Computed values

DFT-r2SCAN predicts that Ba incorporated on the Sr sublattice in rhombohedral Sr2ScBiO6 (R-3) (1 out of 8) has a theoretical largest energy gap near the Fermi level of 2.640 eV and a theoretical energy separation between the highest filled and lowest empty states of 2.640 eV.
r2SCAN+D3(BJ)-ATM gives a (0 1 0) slab of orthorhombic LaYPd2In4 (Amm2) (11.4 Å thick film) (remark: doubtful) a mean density of states in a window of roughly ±0.2 eV centred on E_F of 0.504 states/eV per atom.
DFT-r2SCAN gives Zn incorporated on the Ga sublattice in orthorhombic In2GaP3 (Pmn21) (1 out of 4) an a-axis lattice constant of 4.053 Å, a length of lattice vector b of 12.17 Å, a unit cell dimension c of 5.777 Å, an average distance from the impurity site to the 4 nearest atoms of 2.392 Å and an atomic volume change ΔΩ/Ω_0 of -0.315 %.
HSE03 predicts that the (010) surface of CuAlSTe (Cc) (11.9 Å film) has a theoretical band gap of 1.93 eV.
DFT-r2SCAN gives a neutral C-on-Si antisite in Ge3SiC (C2/m) (30-atom cell, from the pure elements) a defect formation energy of 0.81 eV.
BEEF-vdW gives a (10-10) slab of hexagonal Ca3PdIn3Sn2 (P-62m) (6.5 Å thick film) (remark: doubtful: it includes the strain energy of another functional's geometry) a surface formation energy of 0.69 J m⁻².
DFT-r2SCAN gives a neutral vacant Ga site (site 1 of 4) in rhombohedral Ga4AlAs4Sb (R3m) (cell size N_atoms = 30) an average nearest-neighbor outward relaxation at the defect site of -0.224 Å and a maximum host-atom displacement of 0.442 Å.
DFT-r2SCAN predicts that Li incorporated on the Pd sublattice in FeSi-type PdAl (1 out of 16) has a mean density of states in a window of roughly ±0.4 eV centred on E_F of 0.224 states/eV per atom.
DFT-PBEsol predicts that Co incorporated on the Ir sublattice in L12 NbIr3 (doped with 16.7% cobalt) has a mean density of states in a window of roughly ±0.4 eV centred on E_F of 0.544 states/eV per atom.
DFT-PBEsol predicts that Au incorporated on the Mg sublattice in orthorhombic magnesium germanium nitride (1 out of 8) (remark: doubtful: the moment doesn't fit the electron count, so bands are partly filled on this k-mesh) has a total spin magnetic moment of the cell of 0.852 Bohr magnetons and a largest atomic spin magnetic moment of 0.239 Bohr magnetons.
DFT-r2SCAN gives the (100) surface of V2AgO6 (P-1) (10.4 Å film) (remark: doubtful) a net spin moment of 0.11 Bohr magnetons per atom.
LAK predicts that orthorhombic La3InGe (Fmmm) has a mean density of states in a window of roughly ±0.4 eV centred on E_F of 0.753 states/eV per atom.
HSE06+D3 predicts that rock-salt BaO (Fm-3m) has a calculated density of 6.091 g/cm^3, an average distance from each atom to its closest neighbor of 2.755 Å, an a-axis lattice constant of 5.509 Å and a mean Ba–neighbor distance (4 nearest neighbors) of 2.755 Å. Experimentally, it has a density of 5.992 g/cm³ (cubic, single crystal, 298 K) and a = 5.52 Å (powder, X-ray diffraction).
optB88-vdW predicts that a neutral vacant Al site in trigonal Sr3TiAl2O9 (P-3m1) (relative to the pure elements, supercell of 45 atoms) (remark: doubtful: it includes the strain energy of another functional's geometry) has a defect formation energy of 13.40 eV.
DFT-PBEsol gives orthorhombic MgZr3N (Cmcm) a mean density of states in a window of roughly ±0.4 eV centred on E_F of 0.661 states/eV per atom.
BLYP gives the (101) surface of MgLa3Y2 (P4/mmm) (10.6 Å film) a mean density of states in a window of roughly ±0.2 eV centred on E_F of 1.452 states/eV per atom.
PET-OMat-S (machine-learned potential) predicts that ZrVMoGa4 (I-4m2) has an incompressibility of 137 GPa.
mBJ gives Ni incorporated on the Ag sublattice in cubic NaAg3S2 (Fd-3m) (1 out of 12) a theoretical largest energy gap near the Fermi level of 1.357 eV and a theoretical energy separation between the highest filled and lowest empty states of 1.357 eV.
SG4 gives Cl substituting for Se (site 1 of 4) in CdZn5S2Se4 (P3m1) (1 in 12) a substitutional energy of 1.27 eV.
DFT-HSE06 predicts that the (110) surface of VW3Cr4 (P4/mmm) (8.4 Å film) has a work function Φ of 4.94 eV.
DD-r2SCANH predicts that a neutral O vacancy (site 7 of 7) in ThTa2O7 (P-1) (40-atom cell) (remark: doubtful) has a theoretical largest energy gap near the Fermi level of 2.654 eV.
DFT-r2SCAN predicts that a (11-20) film of Ti2InN (thickness ≈ 9 Å, indices referred to the ordered cell, Sc substituted for the outermost In) has a mean density of states in a window of roughly ±0.2 eV centred on E_F of 0.573 states/eV per atom, a spin polarization near the Fermi level of 5.42 % and a largest atomic spin magnetic moment of 0.746 Bohr magnetons.
DFT-r2SCAN gives a (010) film of Ru2PtGa3 (t_film ≈ 13 Å, surface ∥ parent {110}_cubic, outermost Ru → Ir) a theoretical band gap of 0.00 eV.
DFT-r2SCAN predicts that YGaSe2 (R-3m) has a mean atomic volume of 26.5 Å³/atom.